First-principles data

According to HSE06@PBE, 4H-gallium selenide (ε_biax = -1.2% in the (0001) plane) has a theoretical direct band gap of 1.871 eV. Experimentally, GaSe (P63mc) has a band gap of 3.0 eV (film, 2 layers, 77 K, scanning tunnelling spectroscopy).

According to PET-OMat-S (machine-learned potential), monoclinic Sn2PbSi5 in Pm (remark: without LO-TO splitting) has a highest optical phonon frequency at Γ of 456 cm^-1.